B2NSb [Cm] | DFT (PBE) | volume 13 Å³/atom
In3Na5O4 [C2/m] | DFT (PBE) | volume 19 Å³/atom
Ba2BiTaO6 [R-3], +2% uniaxial strain along [0001] | PET-OMat-S (machine-learned potential) | volume 16 Å³/atom
WMoO5 [I4mm] | DFT (PBE) | volume 18 Å³/atom
AsSbSTe2 [R3m], at 2 GPa | r2SCAN+rVV10 | volume 26 Å³/atom
PbZrO3 [Amm2], -1.5% equibiaxial strain in (100) | RPBE | volume 15 Å³/atom; vs measured: unstrained PbZrO3 (Amm2): volume 14.36 Å³/atom (diffraction)
TiTa2Co9 [P4/mmm], at 10 gigapascals | DFT (PBEsol) | volume 11 Å³/atom
GeSi3C3Sn [P3m1], +1% equibiaxial strain in (0001) | GFN1-xTB (tight binding) | volume 14 Å³/atom
KLaTi2O6 [Pmm2] | MACE-MPA-0 (machine-learned potential) | volume 12 Å³/atom
ordered Sr0.5Ca0.5PbS3 [I-42m] | DFT (PBEsol) | volume 27 Å³/atom
antifluorite Mg2Pb | PET-OMat-S (machine-learned potential) | volume 28 Å³/atom; vs measured: volume 26.38 Å³/atom (293 K, diffraction)
In3GaN4 [Pm], -2% biaxial strain in the (001) plane | DFT (PBEsol) | volume 14 Å³/atom
15R-ZnS, at 3 gigapascals | DFT (PBEsol) | volume 19 Å³/atom; vs measured: ZnS (15-layer polytype, R3m) at ambient pressure: volume 19.85 Å³/atom (diffraction)
Pt3NiCu8 [Pmmm], +1.5% [100] uniaxial strain | EAM (force field) | volume 12 Å³/atom
LiLaBi2 [P4/nmm], -0.75% [110] uniaxial strain | DFT (PBEsol) | volume 27 Å³/atom
CdCrS2 [R3m] | PET-OMat-S (machine-learned potential) | volume 23 Å³/atom
Ba2SnZrO6 [P4/mmm] | DFT (PBEsol) | volume 14 Å³/atom
Cr2Tl [I4/mmm] | DFT (PBEsol) | volume 15 Å³/atom
MnFeCoGa [F-43m] | PET-OMat-S (machine-learned potential) | volume 11 Å³/atom
GaAlO3 [Cm], -0.75% biaxial strain in the (100) plane | DFT (PBEsol) | volume 10 Å³/atom
ZrS2 [P-3m1] | DFT-LDA | volume 21 Å³/atom
SnSi2O6 [C222] | DFT-LDA | volume 16 Å³/atom
ordered NiGe0.375Si0.625 [Pm] | DFT (PBEsol) | volume 12 Å³/atom
TlAlH4 [I4/mcm] | DFT (PBE) | volume 12 Å³/atom
ordered W0.5Mo0.5 [Ama2] | MACE-MPA-0 (machine-learned potential) | volume 16 Å³/atom
WMoS2Se2 [P-6m2], +1% uniaxial strain along [1-100] | GFN1-xTB (tight binding) | volume 18 Å³/atom
W [Im-3m], -1% biaxial strain in the (001) plane | PET-OMat-S (machine-learned potential) | volume 16 Å³/atom; vs measured: unstrained W (Im-3m): volume 15.85 Å³/atom (diffraction)
Tl4SnS4 [P-43m] | DFT-LDA | volume 28 Å³/atom; vs measured: Tl4SnS4 (P21/c): volume 28.52 Å³/atom (293 K, diffraction)
NbSnS2Se2 [Cm] | DFT-LDA | volume 22 Å³/atom
NbBiCl [R3m] | PBE+D3(BJ) | volume 23 Å³/atom
ZnMn3O7 [R-3], -1% equibiaxial strain in (0001) | MACE-MPA-0 (machine-learned potential) | volume 11 Å³/atom
ordered ZnS0.75Se0.25 [Pm] | PET-OMat-S (machine-learned potential) | volume 21 Å³/atom